Computed values

In(OH)3 (R-3)
functional: r2SCAN+rVV10
calculated bandgap: 3.55 eV
experiment: In(OH)3 (Im-3): band gap = 5.17 eV

Cu3Ir4O12 (Im-3, #204)
functional: r2SCAN+U
calculated bandgap: 0.00 eV

MgAlB15C (P21/c, #14), spin polarisation off
functional: r2SCAN
calculated bandgap: 0.22 eV

Sc2Ti2O7 (C2/m, #12)
functional: HSE06
calculated bandgap: 5.44 eV

Cu5O4F (P1, #1)
functional: HSE06
calculated bandgap: 1.82 eV

W2Si2O7 (C2/m, #12)
functional: HSE06
calculated bandgap: 3.00 eV

GaSn2O3(BO3) (P-1)
functional: r2SCAN+rVV10
calculated bandgap: 1.94 eV

VPt3 (Pm-3m, #221)
functional: r2SCAN
calculated bandgap: 0.00 eV

V3MnFe2 (P4/mmm, #123)
functional: r2SCAN
calculated bandgap: 0.00 eV

Bi2OS2 (P4/nmm, #129)
functional: HSE06
calculated bandgap: 1.30 eV
experiment: band gap = 0.99 eV (tetragonal layered, CeOBiS2 type, powder, diffuse reflectance)

ordered Mg0.5Hg0.5Se (I-42d, #122)
functional: HSE06
calculated bandgap: 1.69 eV

NiAs-type CrTe (P63/mmc, #194)
functional: r2SCAN
calculated bandgap: 0.00 eV
experiment: band gap = 0 eV (B8_1 (NiAs type), metallic, no gap)

Pt3GeSe5 (R-3m, #166)
functional: r2SCAN+rVV10
calculated bandgap: 0.00 eV

BaY2SnSe6 (C2/m, #12)
functional: r2SCAN
calculated bandgap: 0.82 eV

LuRu3B2 (P6/mmm, #191)
functional: r2SCAN
calculated bandgap: 0.00 eV
experiment: band gap = 0 eV (a metal, no gap)

Mg3Be4CO2N2 (R-3m)
functional: HSE06
calculated bandgap: 3.60 eV

BiAl3O6 (Cmc21)
functional: r2SCAN+rVV10
calculated bandgap: 3.09 eV

Tl2Si2O7 (C2/m, #12)
functional: HSE06
calculated bandgap: 2.59 eV

TiVMoSe5 (P-1, #2)
functional: r2SCAN+rVV10
calculated bandgap: 0.00 eV

TlCaF5 (C2/c)
functional: HSE06
calculated bandgap: 5.18 eV

MgZnSi2As4 (I-4, #82)
functional: HSE06
calculated bandgap: 1.82 eV

CoNi4GeTe2 (R-3m, #166)
functional: r2SCAN
calculated bandgap: 0.00 eV

CaSn3 (Pm-3m, #221)
functional: PBEsol
calculated bandgap: 0.00 eV

Y3NiHfN5 (P-1, #2)
functional: r2SCAN
calculated bandgap: 0.00 eV

KNa13LaTcSi4O20 (I-4, #82), start: HSE06
functional: GW (G₀W₀@HSE06)
calculated bandgap: 4.27 eV

Sr3Lu2Fe2Nb2As2N6S (I4mm, #107)
functional: r2SCAN
calculated bandgap: 0.00 eV

K2O (P42/mnm, #136)
functional: r2SCAN
calculated bandgap: 0.98 eV

Sr2YbH2Cl2F2 (Cmce, #64)
functional: r2SCAN
calculated bandgap: 0.16 eV

BeB9O13(OH)3 (P1, #1)
functional: HSE06
calculated bandgap: 9.27 eV

LiBaAs (P-6m2, #187)
functional: G0W0 with spin-orbit coupling
calculated bandgap: 1.41 eV

Cs2Au2CdBi2 (Ibam, #72)
functional: HSE06
calculated bandgap: 1.45 eV

Sc2Sn (I4/mmm)
functional: r2SCAN
calculated bandgap: 0.00 eV